1. tetragonal MgCoS2 (space group I-42d): r2SCAN+rVV10 ρ 3.02 g/cm³, energy relative to competing phases 78 meV per atom, cohesive energy per atom 4.26 eV per atom
2. monoclinic MnFe6In3GaTiO18 (space group Pc): r2SCAN+U calculated energy band gap 1.2 eV
3. rhombohedral Na9Fe4Mo5O24(PO4) (space group R3m): r2SCAN+U cell volume per atom 13 Å³ per atom
4. triclinic ordered In1.5Al0.5O3 (space group P-1), nonmagnetic calculation: r2SCAN+U ρ 6.59 g/cm³
5. cubic W4Fe4Si3As (space group P-43m), temperature: 300: Boltzmann equation in r2SCAN average phonon broadening relative to mode frequency at 300 K from the BTE with the r2SCAN functional 0.40 %, r2SCAN BTE coherent share of κ_lat at 300 K 1.00 %
6. triclinic Ti2Nb3C (space group P-1): DFT-r2SCAN formation energy -0.4 eV per atom
7. SiF4 (space group I-43m), (110) surface: r2SCAN+rVV10 ionization potential 11.0 eV
8. scheelite-type CaMoO4 (space group I41/a): DFT-r2SCAN formation energy -2.8 eV per atom; vs experimental value: formation enthalpy -1545 kJ/mol (298.15 K, solution calorimetry and solubility)
9. hexagonal CaAl4As4S (space group P63mc): DFT-r2SCAN ρ 3.45 g/cm³, energy relative to competing phases 50 meV per atom, cohesive energy per atom 4.03 eV per atom
10. rhombohedral In3CrO6 (space group R-3): r2SCAN+U formation energy -2.0 eV per atom
11. BeTa2O6 (space group R32): DFT-r2SCAN bulk modulus B0 164 GPa
12. orthorhombic ruthenium oxide (001) surface (space group Pbcn): DFT-r2SCAN surface energy σ 1.5 J/m²
13. tetragonal Ba2(AsO4)F (space group I-42d): DFT-r2SCAN cell volume per atom 18 Å³ per atom
14. orthorhombic CoWO3(SeO4) (space group Pmmn): r2SCAN+U+rVV10 calculated energy band gap 3.1 eV
15. ScTi3O6 (space group C2): r2SCAN+U calculated smallest direct gap 1.16 eV
16. orthorhombic YC3N5 (space group Pbca): r2SCAN+rVV10 net magnetization 0.0 μB per atom